Volume: theory against experiment

PrCoGa (Pnma): calculated: r²SCAN 19.83 Å³/atom; GGA-PBE 19.29 Å³/atom | measured: 19.17 Å³/atom (diffraction)
C18H20N4O6 (P-1): calculated: r²SCAN+rVV10 8.76 Å³/atom | measured: 9.21 Å³/atom (100 K, diffraction)
trirutile Fe2TeO6: calculated: GGA-PBEsol 9.782 Å³/atom; r²SCAN 10.75 Å³/atom; GGA-PBE 11.1 Å³/atom | measured: 10.71 Å³/atom (diffraction)
C5H6N4O4 (P21/c): calculated: r²SCAN+rVV10 9.54 Å³/atom | measured: 10.26 Å³/atom (200 K, diffraction)
K7BaLu2B15O30 (R32): calculated: r²SCAN 13.82 Å³/atom | measured: 13.82 Å³/atom (296 K, diffraction)
C16H22Br6F2N2Sn (P-1): calculated: LDA 11.26 Å³/atom; rVV10 12.28 Å³/atom; vdW-DF2 13.02 Å³/atom | measured: 12.91 Å³/atom (296 K, diffraction)
Cs3NaPb4 (Cmcm): calculated: HSEsol 43.52 Å³/atom; GGA-PBE 46.89 Å³/atom; r²SCAN 45.25 Å³/atom | measured: 43.46 Å³/atom (diffraction)
Hg(OH)F (P212121): calculated: HSE06 13.5 Å³/atom; r²SCAN+rVV10 12.39 Å³/atom; r²SCAN 12.77 Å³/atom | measured: 12.59 Å³/atom (diffraction)
La2Mg17 (P63/mmc): calculated: GGA-PBE 24.81 Å³/atom; PET-MAD-S 1.6 (machine-learned potential) 24.45 Å³/atom; r²SCAN 24.74 Å³/atom | measured: 25.05 Å³/atom (diffraction)
B19 MgCd: calculated: LDA 19.42 Å³/atom; GGA-PBEsol 20.46 Å³/atom; GGA-PBE 21.63 Å³/atom | measured: 21.31 Å³/atom (diffraction)
C2H3N3S (P21/c): calculated: r²SCAN+rVV10 10.78 Å³/atom | measured: 11.33 Å³/atom (120 K, diffraction)
CuAlBr4 (P-42c): calculated: HSE06+D3 27.54 Å³/atom; r²SCAN 29.33 Å³/atom; rev-vdW-DF2 28.36 Å³/atom | measured: 29.04 Å³/atom (293 K, diffraction)
Cs2CrUO6(IO3)2 (P21/c): calculated: r²SCAN 18.94 Å³/atom | measured: 18.48 Å³/atom (193 K, diffraction)
CaC2-type SrC2: calculated: PBE0 19.08 Å³/atom; GGA-PBEsol 18.49 Å³/atom; HSE06 19.11 Å³/atom | measured: 19.09 Å³/atom (diffraction)
C32H22O2 (P21/c): calculated: r²SCAN+D3(BJ) 9.357 Å³/atom; HSE06+D3 9.636 Å³/atom | measured: 9.72 Å³/atom (93 K, diffraction)
C12H6O4S2 (P21/c): calculated: r²SCAN+rVV10 10.57 Å³/atom | measured: 11.24 Å³/atom (293 K, diffraction)